First-principles data

Ba$_{2}$ZrSnO$_{6}$ (Fm-3m, no. 225) was studied in PBE, where its atomic volume equals 14.8 Å³ per atom.

Sn$_{3}$SiO$_{8}$ (Cmmm, no. 65) (+3% [001] uniaxial strain) was studied in rigid-ion Morse (force field), where its atomic volume equals 11.1 Å³ per atom.

Within PET-MAD-S 1.6 (machine-learned potential), Sc$_{2}$GaN$_{3}$ (C2/m, no. 12) (-2% [100] uniaxial strain) is found to have an atomic volume of 10.6 Å³ per atom.

Within PBEsol, VNbSe4 (Cmmm) is found to have an atomic volume of 21.2 Å³ per atom.

Within PBEsol, SnSiO$_{4}$ (P2, no. 3) is found to have an atomic volume of 14.0 Å³ per atom.

Within PET-OMat-S (machine-learned potential), Co$_{3}$O$_{4}$ (Fd-3m, no. 227) is found to have an atomic volume of 9.6 Å³ per atom. In the lab, it shows a volume of 9.37 Å³/atom (diffraction).

Within PBEsol, PdCu$_{7}$In$_{4}$ (P-3m1, no. 164) is found to have an atomic volume of 14.8 Å³ per atom.

Within PET-OMat-S+D3(BJ) (machine-learned potential), GaAl$_{2}$As$_{3}$ (P3m1, no. 156) is found to have an atomic volume of 22.8 Å³ per atom.

Within LDA, 4H-SnS$_{2}$ (P6$_{3}$mc, no. 186) is found to have an atomic volume of 21.5 Å³ per atom.

Within MACE-MPA-0 (machine-learned potential), rhombohedral BaTiO3 (R3m) (+1% uniaxial strain along [0001]) is found to have an atomic volume of 13.6 Å³ per atom. Measurements on unstrained BaTiO3 (R3m) find a volume of 12.84 Å³/atom (diffraction).

Within PBE+D3(BJ), AuLi$_{3}$ (Fm-3m, no. 225) is found to have an atomic volume of 14.3 Å³ per atom. Measurements on it find a volume of 15.64 Å³/atom (diffraction).

Pt$_{8}$GeSi$_{3}$ (Pm, no. 6) was studied in PBEsol, where its atomic volume equals 14.7 Å³ per atom.

Within r2SCAN, LuNi$_{2}$Si$_{2}$ (I4/mmm, no. 139) is found to have an atomic volume of 14.3 Å³ per atom.

Within GFN1-xTB (tight binding), AlB5As6 (Amm2) (at 0.5 GPa) is found to have an atomic volume of 17.1 Å³ per atom.

Within PET-MAD-S 1.6 (machine-learned potential), Ti$_{3}$HfCN$_{3}$ (R3m, no. 160) is found to have an atomic volume of 10.3 Å³ per atom.

Within r2SCAN, VO$_{2}$ (Fm-3m, no. 225) (P = 6 GPa) is found to have an atomic volume of 8.6 Å³ per atom. Experimentally, VO2 (P21/c) at ambient pressure has a volume of 9.79 Å³/atom (diffraction).